We ran r2SCAN on rhombohedral ordered NaNbTe0.5S1.5 (R3m, no. 160) and found that its crystallographic density Dx is 4.84 g cm⁻³, its energy relative to competing phases is 45 meV/atom and its cohesive energy Ec is 4.49 eV/atom.

When M-niobium(V) oxide (I4/mmm, no. 139) is calculated with r2SCAN, the optical dielectric constant is 4.80, the wavenumber of the softest optical phonon is -84 cm-1, the highest Γ-point phonon frequency including LO–TO splitting is 1017 cm-1, the highest principal index of refraction is 2.27 and the maximum principal value of the niobium Born effective charge tensor is 10.25 e.

When tetragonal SrZnBr4 (I-42m, no. 121) is calculated with r²SCAN+rVV10, the pressure derivative of the average refractive index (dn/dP) is 23.98 10⁻³ per GPa, the maximum acousto-optic figure of merit M2 for longitudinal waves is 31.57 10⁻¹⁵ s³/kg and the largest Brillouin scattering figure of merit n⁷p²/ρv is 276 10⁻⁹ m² s/kg.

When orthorhombic K2ZnTe2 (Ibam, no. 72) is calculated with HSE06, the calculated minimum direct energy gap is 3.09 eV. Measurements on K2ZnTe2 (Ibam) find a band gap of 3.0 eV (powder, optical).

We ran HSE06+D3 on trigonal ZrSeS (P3m1, no. 156) and found that its formation enthalpy is -1.64 eV/atom.

When orthorhombic CaCdTl4 (Cmmm, no. 65) is calculated with PBEsol, the total magnetic moment per atom is 0.00 μB per atom.

We ran r2SCAN on Sc2TcCo (Fm-3m) and found that its formation enthalpy is -0.14 eV/atom.

We ran HSE06 on K2Na3Au5H15 (C2/m) and found that its calculated energy band gap is 1.27 eV.

When rhombohedral potassium hexafluoroiodate (KIF6) (R-3, no. 148) is calculated with vdW-DF3-opt2, the volume is 15.5 Å³/atom.

We ran LDA on CaZnSi2 (Cmcm) and found that its volume is 17.8 Å³/atom.

We ran r²SCAN+rVV10 on tetragonal OsO2F (P4/mmm, no. 123) and found that its volume is 13.8 Å³/atom.

We ran r2SCAN on cubic LiMg2In (F-43m, no. 216) and found that its formation enthalpy is -0.18 eV/atom.

When hexagonal GaSiAsS (P-6m2, no. 187) is calculated with r²SCAN+rVV10, the formation enthalpy is -0.43 eV/atom.

We ran r²SCAN+rVV10 on tetragonal CsNa2MgP (P4/nmm, no. 129) and found that its total magnetic moment per atom is 0.00 μB per atom.

We ran r²SCAN, of the electrons alone on monoclinic gallium(III) sulfide (Ga2S3) (C2/c, no. 15) and found that its optical birefringence is 0.209 and its refractive index n is 2.359. Measurements on Ga2S3 (β, monoclinic, Cc) find a size of the birefringence of 0.0239 (single crystal).

When orthorhombic Sr5Hg7Ti12O36 (Imm2, no. 44) is calculated with r2SCAN, the calculated Kane parameter Ep for the transition across the lowest direct bandgap is 0.19 eV.

We ran r2SCAN on rhombohedral Ra2CuHg (R3m, no. 160) and found that its calculated energy band gap is 0.00 eV.

We ran DD-r²SCANH with spin-orbit coupling on CdZr(BO3)2 (R-3) and found that its calculated energy band gap is 7.27 eV.

We ran r2SCAN on orthorhombic MgTi3N4 (Cmmm, no. 65) and found that its crystallographic density Dx is 4.87 g cm⁻³, its energy relative to competing phases is -2 meV/atom, its cohesive energy Ec is 6.13 eV/atom and its electronic density of states at the Fermi level N(EF) is 0.31 per eV per atom.

We ran r²SCAN+rVV10 on tetragonal K2MnSbCl (P4/nmm, no. 129) and found that its maximum local magnetic moment is 4.22 Bohr magnetons, its net magnetization is 0.00 T and its energy of the lowest non-ferromagnetic order relative to the ferromagnetic state is -306 meV per magnetic atom.

We ran r²SCAN+rVV10 on rhombohedral K3Au3As2 (R-3m, no. 166) and found that its crystallographic density Dx is 6.66 g cm⁻³ and its cohesive energy Ec is 3.08 eV/atom.

When tetragonal CaOs2Si2 (I4/mmm, no. 139) is calculated with PBE, the formation enthalpy is -0.51 eV/atom.

When tetragonal Na3BeF5 (P4/nmm, no. 129) is calculated with r2SCAN (remark: without LO-TO splitting), the maximum zone-center phonon frequency (no LO-TO splitting) is 851 cm-1.

We ran r²SCAN+rVV10 on monoclinic Y3C3SBr (C2/m, no. 12) and found that its calculated energy band gap is 0.00 eV.